DFT results

With MACE-MPA-0 (machine-learned potential), we obtain for RbCaInP2 [P-4m2] a volume of 34.3 Å3/atom.

Calculations on Pb2MgMoO6 [I4/m] with PBE (remark: doubtful) yield a harmonic mean of the directional hole effective masses of 0.753 m_e.

With PBE, we obtain for Ge3As4 [Fd-3m] (remark: without LO-TO splitting) an ω_max(Γ) of 204 cm-1.

Experimentally, AlN (P63mc) has a volume of 10.43 Å³/atom (diffraction). With LDA, we obtain for zinc-blende aluminium nitride a volume of 10.2 Å3/atom.

Calculations on SiSn [P6_3/mmc] with rSCAN (remark: doubtful) yield a density of states N(E) averaged over approximately E_F ± 0.2 eV of 0.506 states/eV per atom.

With PET-OMAD-S (machine-learned potential), we obtain for B4PN3 [P-43m] an empirically estimated Vickers hardness of 36.02 GPa, a longitudinal wave speed c_L in a polycrystal of 13.47 km s⁻¹, a polycrystalline transverse sound velocity of 8.505 km s⁻¹ and a Debye temperature (elastic) of 1435 K.

With PBEsol, we obtain for BaLa2HfO6 [P2_1/c] a computed VBM–CBM gap of 3.77 eV.

With LDA, we obtain for Pb3HfTi2O9 [Cm] a ρ_calc of 9.154 g/cc, an average distance from each atom to its closest neighbor of 2.005 Å, a length of lattice vector a of 9.866 Å, a b lattice parameter of 5.563 Å, a cell length c of 6.874 Å and a β (conventional cell) of 91.23 deg.

As measured, unstrained WO3 (P6/mmm) has a volume of 14.99 Å³/atom (diffraction). Calculations on hexagonal tungstic oxide [P6/mmm] (uniaxial strain ε = +1.6% along [0001]) with PET-OMAD-S (machine-learned potential) yield a volume of 15.3 Å3/atom.

With PBEsol, we obtain for Hg3Zn2SeTe4 [R3m] (-1.5% biaxial strain in (0001), no Poisson relaxation) an average distance from each atom to its closest neighbor of 2.649 Å, a minimum first-shell distance around Te of 2.600 Å and a maximum distance from Te to its first-shell neighbors of 2.764 Å.

Calculations on Cd4S3Se [P3m1] with GW (G₀W₀@PBEsol) yield a computed VBM–CBM gap of 1.41 eV.

Calculations on Sr9Mg2Gd2Si10 [C2/m] with PBE+U yield a volume of 26.9 Å3/atom.

Calculations on LaNbN2Br2 [Pmm2] with PBEsol yield an average electron effective mass of 0.61 m_e.

With rev-vdW-DF2, we obtain for ZrGe4SiN8 [C2/m] a harmonic mean of the directional hole effective masses of 0.357 m_e.

With vdW-DF-cx, we obtain for titanium orthosilicate [Pmma] (under biaxial strain of +2.25% in the (001) plane) a computed smallest direct gap of 3.356 eV.

In the lab, unstrained RuAl (Pm-3m) shows a Poisson's ratio of 0.28 (polycrystal, experimental column of Table 8). Calculations on CsCl-type ruthenium monoaluminide (constrained to the RuGa lattice) with revPBE yield an elastic stiffness constant C44 of 104.7 GPa, an isotropic Poisson ratio (VRH) of 0.261, a longitudinal wave speed c_L in a polycrystal of 6.102 km s⁻¹, a polycrystalline transverse sound velocity of 3.469 km s⁻¹ and a Debye temperature (elastic) of 473.7 K.

As measured, LiCH3O3 (Pna21) has a = 9.974, b = 6.41, c = 4.833 Å (single crystal, 110 K, high-resolution single-crystal X-ray diffraction, on the paper's own axes). Calculations on LiCH3O3 [Pna2_1] (at 1 GPa) with r²SCAN+D3(BJ) (remark: doubtful) yield a b lattice parameter of 6.050 Å.

With PW91, we obtain for HfTi3N4 [R-3m] a computed VBM–CBM gap of 0.00 eV.

Calculations on CdHg5S3Te3 [P3m1] with LDA yield a ρ_calc of 7.610 g/cc, an average distance from each atom to its closest neighbor of 2.609 Å, a length of lattice vector a of 4.338 Å, a cell length c of 21.34 Å and a mean distance d_avg of the 4 nearest atoms from the Hg site of 2.651 Å.

Calculations on LiBiBr4 [C2/m] with MACE-MPA-0+D3(BJ) (machine-learned potential) yield a wavenumber of the lowest-lying optical phonon at the Brillouin zone centre (negative if imaginary) of 44.73 cm-1.

Calculations on LuScSi2O7 [C2] (+3.6% biaxial strain in (100), no Poisson relaxation) with PBEsol yield an average distance from each atom to its closest neighbor of 1.754 Å, a minimum first-shell distance around Sc of 2.162 Å and a maximum distance from Sc to its first-shell neighbors of 2.184 Å.

With PBEsol, we obtain for MgCd2Zn2Te5 [Imm2] (under biaxial strain of +1% in the (001) plane) a computed VBM–CBM gap of 1.05 eV.

Calculations on Lu4ScGaAl2O12 [R3] (uniaxial strain ε = +2.4% along [1-100]) with PBE (remark: doubtful: it includes the strain energy of another functional's geometry) yield a ΔE vs. the undeformed cell of 0.465 meV/atom.

With PBE, we obtain for anti-NiAs-type niobium mononitride a wavenumber of the lowest-lying optical phonon at the Brillouin zone centre (negative if imaginary) of 165.7 cm-1.